Computed values

MgO (Pm-3m), at 16 GPa by rigid-ion Morse (force field) => volume per atom 8 Å³/atom [experimental value: MgO (Fm-3m) at ambient pressure: volume = 9.44 Å³/atom (diffraction)]
Ti5TeS3 (Cm) by DFT (PBEsol) => E_form -1.2 eV atom⁻¹
tetragonal SiGe (P-4m2), ε_biax = +1.5% in the (100) plane, all other strains zero by GFN1-xTB (tight binding) (remark: doubtful: the gap is so narrow that the bands may be crossed or inverted) => calculated min. direct gap 0.153 eV
trigonal W2Ta2S5Te3 (P3m1) by HLE17 => electronic density of states near the Fermi level (within about 0.4 eV) 0.444 states/eV per atom
monoclinic PdCoNiAuIn6 (Pm), -1.5% (001) biaxial strain by r2SCAN meta-GGA => lattice constant a 5.413 Å, b 4.435 Å, cell length c 7.928 Å, ρ 9.685 g/cm^3, mean distance to the closest neighbouring atom 2.680 Å, min. In–1NN distance 2.660 Å
hexagonal SiS2 (P6_322) by r2SCAN+D3(BJ) => lattice constant a 5.907 Å, cell length c 11.01 Å, ρ 1.841 g/cm^3, mean distance to the closest neighbouring atom 2.115 Å, minimum nearest-neighbour distance for Si 2.100 Å [experimental value: SiS2 (orthorhombic, Ibam): density = 2.02 g/cm³]
monoclinic In3AlP3As (Cm), ε_biax = +2.4% in the (010) plane, all other strains zero by r2SCAN meta-GGA => mean distance to the closest neighbouring atom 2.494 Å, min. Al–1NN distance 2.415 Å, longest Al–neighbour distance in the first coordination sphere 2.510 Å
orthorhombic Pt3B2 (Imma) by r2SCAN meta-GGA => volume per atom 13 Å³/atom
cubic GeTiO3 (Pm-3m) by MACE-MPA-0 (machine-learned potential) => volume per atom 12 Å³/atom
KAc2OsSe6 (Fm-3m) by r2SCAN+SOC => total magnetic moment per atom 0.3 μB/atom
rhombohedral Zr2WTi2C5 (R3m), uniaxial ε_[0001] = +2%, ε⊥ = 0 by OFR2 => electronic density of states near the Fermi level (within about 0.2 eV) 0.231 states/eV per atom
tetragonal PdPt2Al (P4/mmm) by r2SCAN meta-GGA (remark: without LO-TO splitting) => ω_max(Γ) 233 1/cm
RuAl3 (P63/mmc) by r2SCAN meta-GGA => ρ 4.963 g/cm^3, mean distance to the closest neighbouring atom 2.521 Å, lattice constant a 4.206 Å, cell length c 7.950 Å, mean bond length between the Ru site and its 11 nearest neighbours 2.656 Å
orthorhombic PbZn2O3 (Immm) by DFT (PBEsol) (remark: doubtful) => harmonic mean of the directional hole effective masses 0.896 m_e
orthorhombic Pd3Ag2Sb (Cmmm) by HSE06 hybrid DFT (remark: doubtful: it includes the strain energy of another functional's geometry) => E_form -0.4 eV atom⁻¹
cubic MgMnCuPt (F-43m) by DFT (PBEsol) (remark: not the ground state) => calculated bandgap energy 0.0 eV
monoclinic Cd5ZnS2Te4 (Cm), ε_biax = +3% in the (001) plane, all other strains zero by r2SCAN meta-GGA (remark: doubtful: two programs disagree under PBEsol) => energy difference ΔE with respect to the unstrained lattice 16.30 meV atom⁻¹
RbLi2BrCl2 (Immm) by DFT (PBEsol) => E_form -1.9 eV atom⁻¹
Ag2HgZrS2Te2 (C2) by TASK => conduction-band effective mass 0.42 m_e
monoclinic In2HfBr2I4 (C2/m) by DFT (PBEsol) => E_form -1.0 eV atom⁻¹
Hf3ZrBi2As2 (P3m1) by r2SCAN+SOC => electronic density of states near the Fermi level (within about 0.2 eV) 0.227 states/eV per atom
cubic LaSn (Pm-3m) by MACE-MPA-0 (machine-learned potential) => volume per atom 32 Å³/atom
tetragonal Cd2InVAs4 (I-4), +0.75% (001) biaxial strain by r2SCAN meta-GGA => strain along the (001) plane normal -1.067 %
Cs2TlCl5 (I4mm), +1.5% uniaxial strain along [110] by HSE06 hybrid DFT => conduction-band effective mass 0.72 m_e
rhombohedral Al6C3N2 (R-3m) by r2SCAN meta-GGA => elastic modulus C44 103.6 GPa, Poisson's ratio (Hill) 0.230, isotropic aggregate VP 10.46 km s⁻¹, transverse wave speed cT in a polycrystalline solid 6.192 km s⁻¹, Debye temperature from elastic constants 912.6 K
SrLiSb (P63/mmc) by DFT (PBEsol) => lowest q = 0 optical phonon frequency ν_opt (minus sign if imaginary) 70.67 1/cm
C7H7BrO4 (P-1) by SevenNet-0+D3(BJ) (machine-learned potential) => incompressibility 9 GPa
rhombohedral Ba3ZnSe4 (R-3c), -0.8% strain applied along the [0001] axis by evGW@r2SCAN => calculated bandgap energy 3.1 eV
Pb3SeTe2 (P-3m1) by PET-OMAD-S (machine-learned potential) => volume per atom 32 Å³/atom
orthorhombic La3Cu (Imm2) by WC (remark: doubtful: it includes the strain energy of another functional's geometry) => E_form 0.0 eV atom⁻¹
hexagonal Zr6CuBi2 (P-62m) by r2SCAN-L => electronic density of states near the Fermi level (within about 0.2 eV) 0.805 states/eV per atom
monoclinic Nb3VAs4Te4 (C2) by mBEEF => total magnetic moment per atom 0.2 μB/atom